[r2SCAN+D3] Ni2TiAl in Fm-3m: ΔEf = -0.65 eV/atom
[DFT (LDA)] YInO3 in P63cm: ΔEf = -2.90 eV/atom
[HSEsol] monoclinic BaTe₄O₉ in C2/c: ΔEf = -1.39 eV/atom
[DFT (PBE)] orthorhombic TaTlS₃ in Pnma: ΔEf = -0.80 eV/atom
[DFT (PBEsol)] orthorhombic W₂BiErO₉ in Pnma: ΔEf = -2.38 eV/atom
[r2SCANh] omeiite (OsAs₂) in Pnnm: ΔEf = -0.34 eV/atom
[r2SCAN+D4] Pd3Pb in Pm-3m: ΔEf = -0.33 eV/atom; vs lab value: formation enthalpy = -118.4 kJ/mol (high-temperature direct synthesis calorimetry)
[r2SCANh] monoclinic nickel diphosphide: ΔEf = -0.46 eV/atom; vs lab value: formation enthalpy = -40 kcal/mol (298 K)
[DFT (r2SCAN)] orthorhombic mercury(II) sulfate in Pmn2₁: ΔEf = -1.14 eV/atom; vs lab value: formation enthalpy = -707.4 kJ/mol, or -1.222 eV/atom (powder, standard thermochemical table)
[DFT (LDA)] rhombohedral chromic bromide: ΔEf = -0.69 eV/atom; vs lab value: formation enthalpy = -433 kJ/mol, or -1.12 eV/atom (298 K)
[r2SCANh] trigonal In₃Pd₂ in P3̄m1: ΔEf = -0.62 eV/atom; vs lab value: formation enthalpy = -276.1 kJ/mol, or -0.5724 eV/atom (powder, 320 K, tin solution calorimetry)
[RPBE] trigonal Mg₂EuSb₂ in P3̄m1: ΔEf = -0.74 eV/atom
[DFT (LDA)] orthorhombic Gd₂Ba₃P₄S₁₆ in Pbcn: ΔEf = -1.25 eV/atom
[AM05] L12 IrMn₃ in Pm3̄m: ΔEf = -0.17 eV/atom
[SCAN] akimotoite (magnesium metasilicate) in R3̄: ΔEf = -3.00 eV/atom; vs lab value: formation enthalpy = -1490 kJ/mol (ilmenite, 298 K)
[DFT (PBE)] CsInCl3 in I4/m (remark: it relaxed far from the starting structure): ΔEf = -1.51 eV/atom
[DFT (r2SCAN)] pseudowollastonite-type strontium metasilicate: ΔEf = -3.27 eV/atom; vs lab value: formation enthalpy = -3.386 eV/atom (298 K, Kubaschewski's thermochemical tables)
[r2SCAN+rVV10] chalcostibite copper antimony disulphide in Pnma: ΔEf = -0.33 eV/atom; vs lab value: formation enthalpy = -127 kJ/mol (at 298 K, by electromotive force measurements)
[OFR2] cubic uranium trisilicide in Pm3̄m: ΔEf = -0.30 eV/atom; vs lab value: formation enthalpy = -31.6 kcal/mol (298 K)
[SCAN] cristobalite-type boron orthophosphate in I4̄: ΔEf = -2.51 eV/atom
[r2SCAN+rVV10] orthorhombic Swarts reagent in Ama2: ΔEf = -2.51 eV/atom; vs lab value: formation enthalpy = -915.5 kJ/mol, or -2.372 eV/atom (orthorhombic, 298 K)
[vdW-DF2] tetragonal AgTlTe₂ in I4̄m2: ΔEf = -0.07 eV/atom; vs lab value: formation enthalpy = -62.1 kJ/mol (298 K, EMF)
[optB86b-vdW] normal spinel magnesium aluminium oxide: ΔEf = -3.18 eV/atom; vs lab value: formation enthalpy = -2299 kJ/mol (298 K, NIST-JANAF thermochemical tables)
[vdW-DF-cx] cubic PdErSb in F4̄3m: ΔEf = -1.12 eV/atom